GGA-PBE predicts that a 2D sheet of tungsten disulfide (WS2) (remark: without LO-TO splitting) has a highest-frequency Γ mode without LO–TO splitting of 427 cm-1. PBE+D3(BJ) gives Hf2ZrSe5Te (space group Cm) a lattice parameter a of 14.00 Å, a cell length b of 3.744 Å, a lattice constant c of 8.986 Å, a D_calc of 7.123 g/cc, an average distance from each atom to its closest neighbor of 2.679 Å and a lattice parameter β (conventional cell) of 106.1 deg. PET-MAD-S 1.6 (machine-learned potential) gives Y4GaN5 (space group R-3m) a C44 of 91.84 GPa, a polycrystalline Poisson's ratio ν (Hill average) of 0.274, a polycrystalline longitudinal sound velocity of 6.676 km s⁻¹, a polycrystalline transverse sound velocity of 3.725 km s⁻¹ and a Debye temperature (elastic) of 517.4 K. r²SCAN predicts that InGa2Al2Sb5 (space group Cm) has a calculated band gap of 0.83 eV. GFN1-xTB (tight binding) predicts that Zr3HfSe8 (space group P-3m1, #164) (biaxially strained by -0.8% in the (0001) plane) (remark: doubtful: it relaxed to a cell whose proportions differ from the given one's by over 8%) has a total energy per atom referenced to zero strain of 0.934 meV/atom and an average of the two in-plane principal stresses (tension taken as positive) of -0.784 GPa. GGA-PBEsol gives MnCe2N2Cl2 (space group I4/mmm, #139) (+3% [001] uniaxial strain, lateral dimensions fixed) a density of states within about 0.2 eV of the Fermi energy of 1.506 states/eV per atom, a spin polarization P close to the Fermi level of 62.14 %, a total energy per atom referenced to zero strain of 1.561 meV/atom and a uniaxial stress (tension positive) of 1.063 GPa. GGA-PBE gives zinc indate (ZnIn2O4) (space group Pnma, #62) (under 6 GPa) a calculated Eg^dir of 0.862 eV. HSEsol predicts that Sn2TiS4Se2 (space group P-3m1, #164) has a calculated Eg^dir of 0.998 eV. r2SCAN+D3(BJ) predicts that bismuth telluride (Bi2Te3) (space group R-3m, #166) has a calculated band gap of 0.46 eV. Experiment gives it a band gap of 0.13 eV (rhombohedral tetradymite, earlier experiments). GGA-PBEsol predicts that CoGe2 (space group Cmce) (+0.5% biaxial strain in the (001) plane) has a mean atomic volume of 14.1 Å³/atom. GGA-PBEsol predicts that SnSiGe2 (space group P63mc) (-1.6% biaxial strain in the (0001) plane) has a density of states within about 0.2 eV of the Fermi energy of 0.059 states/eV per atom, a total energy per atom referenced to zero strain of 6.354 meV/atom and an average of the two in-plane principal stresses (tension taken as positive) of -2.490 GPa. r²SCAN gives Ti3SiC4 (space group P-43m, #215) (keeping the Sn3SiC4 lattice) a harmonic mean of the directional hole effective masses of 1.552 m₀. r²SCAN gives Ga3AsP2O12 (space group C2) (+0.8% biaxial strain in the (001) plane) an electron effective mass m* of 0.58 m₀. GGA-PBEsol predicts that Sc3InO6 (space group Cm, #8) has a mean atomic volume of 12.3 Å³/atom. GGA-PBE gives Zn2SeTe (space group Pmn21, #31) a relative energy vs. P3m1 ordering of -5.951 meV/atom. r²SCAN predicts that hafnium nitride (HfN) (space group P63/mmc, #194) (biaxially strained by -0.5% in the (0001) plane) (remark: doubtful) has an average band velocity magnitude at EF of 4.981 10⁵ m/s. r²SCAN gives tin nitride (Sn3N4) (space group I-43d, #220) (remark: without LO-TO splitting) a highest-frequency Γ mode without LO–TO splitting of 728 cm-1. MACE-MPA-0+D3(BJ) (machine-learned potential) gives half-Heusler BiNiLu (space group F-43m, #216) (biaxially strained by -1% in the (001) plane) a frequency of the lowest Γ-point optical mode (negative values denote imaginary frequencies) of 132.5 cm-1. PBE+D3(BJ) gives Bi2Sb4SeTe8 (space group Cm, #8) (biaxially strained by +3% in the (100) plane) a total energy per atom referenced to zero strain of 8.463 meV/atom and an average of the two in-plane principal stresses (tension taken as positive) of 1.315 GPa. PET-MAD-S 1.6+D3(BJ) (machine-learned potential) predicts that Ga3AlSb4 (space group P-43m, #215) (uniaxial strain ε = -1.2% along [111]) has a total energy per atom referenced to zero strain of 1.042 meV/atom and a uniaxial stress (tension positive) of -1.025 GPa. HSE06@PBE predicts that GeSi3O8 (space group C2, #5) (uniaxial strain ε = -1.6% along [010]) has a calculated band gap of 6.84 eV. GGA-PBEsol gives a sheet of Ta3Se4S2 (on the lattice of Pt3Se4S2) a WF of 5.27 eV. revPBE predicts that rock-salt lutetium monosulfide has a mean atomic volume of 19.6 Å³/atom. Experiment gives it a volume of 19.21 Å³/atom (diffraction). LDA predicts that NbBiLi2O6 (space group P4/m, #83) has a mean atomic volume of 11.7 Å³/atom. LDA gives SnCsIBr2 perovskite (space group P4/mmm, #123) (uniaxial strain ε = +2% along [110]) a total energy per atom referenced to zero strain of 1.010 meV/atom and a uniaxial stress (tension positive) of 0.398 GPa. GGA-PBE gives delta-tungsten mononitride (sheared by +1.8% between the [11-20] and [0001] axes) a calculated band gap of 0.00 eV. MACE-MPA-0+D3(BJ) (machine-learned potential) predicts that PtHfS4 (space group P2/m, #10) (remark: without LO-TO splitting) has a highest-frequency Γ mode without LO–TO splitting of 340 cm-1. r²SCAN gives TaNbO5 (space group Pm) (-1% biaxial strain in the (001) plane) a calculated band gap of 2.51 eV. r²SCAN predicts that NaLaZr2O6 (space group Imm2) has a mean atomic volume of 13.5 Å³/atom. GGA-PBE gives willemite-II silicon nitride (uniaxial strain ε = -1.5% along [001]) (remark: doubtful) a harmonic mean of the directional hole effective masses of 1.361 m₀. r²SCAN predicts that WNbCAs (space group Pmma, #51) has a mean atomic volume of 14.3 Å³/atom. HSE gives zirconium disulfide (ZrS2) (space group Pca21, #29) a calculated Eg^dir of 1.987 eV.